First-principles data

| Compound | Symmetry | Case | Theory | Result | observed |
|---|---|---|---|---|---|
| LaCO | C2/m | - | DD-RSH-CAM with spin-orbit coupling | calculated difference between the lowest direct and fundamental band gaps (E_dir − Eg) in DD-RSH-CAM 0.00 eV | - |
| Hg2SnS4 | I-42m | - | r2SCAN+rVV10 | calculated density 5.94 g/cm3; energy relative to competing phases 62 meV/atom; cohesive energy per atom 2.76 eV per atom | - |
| Th2(CN2)N2 | P-3m1 | - | HSE06 | formation energy per atom -1.36 eV per atom | - |
| ZnSnBiSb | R3m | - | r2SCAN+rVV10, calibrated | IS (119Sn) 2.19 mm/s | - |
| Tl3AsO4 | P63 | - | Boltzmann equation in r2SCAN+rVV10 | coherence fraction κC/(κP + κC) at room temperature from r2SCAN BTE calculations 20.19 %; ratio of largest to smallest principal lattice thermal conductivity at room temperature from the phonon Boltzmann equation at the r²SCAN level 2.15; lattice thermal conductivity along the least conductive direction at room temperature (BTE, r2SCAN) 0.61 W/m·K; r2SCAN BTE mode-averaged phonon linewidth normalized by frequency at room temperature 4.12 %; r²SCAN+rVV10 κl,avg at room temperature 0.84 W/m·K | - |
| ZnSc2Se4 | Fd-3m | - | HSEsol | calculated direct band gap 0.88 eV; calculated density 4.82 g/cm3; energy relative to competing phases 14 meV/atom | band gap 1.35 eV (powder, diffuse reflectance) |
| Ni3GeS | Pmc21 | - | r2SCAN+rVV10 | mean atomic volume 13.3 Å³/atom | - |
| CdInSbTe | Pmn21 | - | r2SCAN+rVV10 | shear modulus 17 GPa; modulus of elasticity in tension 46 GPa | - |
| CaGd2Te4 | P2/m | - | Boltzmann equation in r2SCAN | coherence fraction κC/(κP + κC) at room temperature from r2SCAN BTE calculations 2.95 %; r2SCAN average phonon linewidth-to-frequency ratio at room temperature 1.3 % | - |
| LuAuO2 | R-3m | - | HSE06 | formation energy per atom -2.28 eV per atom | - |
| BaLu2Te4(101) surface | Pnma | - | r²SCAN | surface energy per unit area 0.60 J/m2 | - |
| K2TeS2 | Cmc21 | - | r2SCAN+rVV10, for one domain at 0 K | absolute c-axis piezoelectric strain coefficient d33 14.8 pC/N | - |
| MgAs2O6 | P-31m | - | HSE06 | largest principal value of the lattice thermal conductivity tensor at room temperature (HSE06) 24.49 W/m·K | - |
| Cd2Sn2AsP3 | C2 | - | HSE06 | lattice thermal conductivity (LTC) along the highest-LTC direction, HSE06-BTE, 300 K 15.85 W/m·K | - |
| Sc2InN | P63/mmc | (20-21) surface | r²SCAN | surface energy per unit area 1.30 J/m2 | - |
| Ta6Mo5Co | Immm | - | r²SCAN | mean atomic volume 16.3 Å³/atom | - |